compound & space group & case & functional & remark & result & experiment \\
\hline
C6H16ClN & P31c & - & r2SCAN+D3(BJ) & - & unit-cell edge length a 8.161 angstrom; ρ$_{calc}$ 1.146 g/cc; mean NN distance 1.126 angstrom; distance from chlorine to the closest atom in its first coordination shell 2.032 angstrom; first-shell Cl bond distance (max.) 2.032 angstrom & a = 8.254, c = 6.996 Å (120 K, diffraction) \\
intermetallic Fe$_2$Pd$_3$Au & P4/mmm & ferromagnetic configuration & DFT (r2SCAN) & doubtful: it includes the strain energy of another functional's geometry & heat of formation -0.12 eV/atom & - \\
Ga$_5$AlP$_2$Sb$_4$ & C2 & - & DFT (r2SCAN) & - & average volume per atom 25.7 Å³ per atom & - \\
Rb$_6$O$_2$ClBr & Cmmm & - & DFT (PBEsol) & - & unit-cell edge length a 10.60 angstrom; lattice constant b 10.62 angstrom; lattice parameter c 5.558 angstrom; ρ$_{calc}$ 3.505 g/cc; mean NN distance 2.878 angstrom & - \\
Hf5Ag3 & P4/mmm & - & DFT (r2SCAN) & - & ρ$_{calc}$ 12.57 g/cc; mean NN distance 2.993 angstrom; unit-cell edge length a 3.162 angstrom; lattice parameter c 16.07 angstrom; avg. NN distance at the Ag site (8 neighbors) 2.995 angstrom & - \\
SrCuBi & P-6m2 & - & PET-MAD-S 1.6 (machine-learned potential) & - & lowest optical phonon frequency at Γ (imaginary shown as negative) 80.90 cm-1 & - \\
Sn$_{2}$Co$_{4}$CuMn & P4/mmm, #123 & (001)-plane biaxial strain: +1.5%, cell clamped out of plane & DFT (PBEsol) & - & magnetic moment 0.72 μB/atom & - \\
intermetallic YRu$_2$Zn$_3$ & P6/mmm & - & rev-vdW-DF2 & doubtful: it includes the strain energy of another functional's geometry & heat of formation -0.19 eV/atom & - \\
Ag2FeCuP2O8 & P-4 & +3% uniaxial strain along [001] & optPBE-vdW & - & calculated VBM–CBM gap 0.00 eV & - \\
YAgO2 & P63/mmc & - & DFT-LDA & - & average volume per atom 15.6 Å³ per atom & - \\
Cs$_2$NaNF$_6$ & Fm-3m & at 9 GPa & hybrid DFT (HSE06) & - & average volume per atom 13.7 Å³ per atom & - \\
CsAlS$_2$ (cesium aluminum sulfide) & C2/c & - & DFT (r2SCAN) & - & hole eff. mass (directional harmonic avg.) 1.915 m_0; Hill shear modulus 8.68 GPa; E$_{VRH}$ 22.35 GPa; polycrystalline Poisson's ratio ν (Hill average) 0.287; aggregate compressional wave velocity V$_P$ 3.124 km s⁻¹ & - \\
Sn$_2$Ge$_5$Se$_7$ & R-3m & (0001) biaxial strain, ε = -3% & DFT (r2SCAN) & - & average volume per atom 22.8 Å³ per atom & - \\
Mn$_4$Co$_2$GaSi (manganese cobalt gallium silicide) & P-4m2 & +2.4% biaxial strain in (001), no Poisson relaxation & PBEsol+DMFT & - & maximum long-time d-shell magnetic moment in the paramagnetic phase 2.868 μ_B; highest instantaneous on-site magnetic moment of the d electrons 3.183 μ_B & - \\
Sr$_2$LuBiO$_6$ (strontium lutetium bismuth oxide) & C2/m & - & MACE-MPA-0 (machine-learned potential) & - & lowest optical phonon frequency at Γ (imaginary shown as negative) 67.33 cm-1 & - \\
Si$_2$H$_{12}$B$_2$N$_2$ & P2$_1$/c & - & GW (G0W0@r2SCAN) & - & calculated VBM–CBM gap 6.79 eV & - \\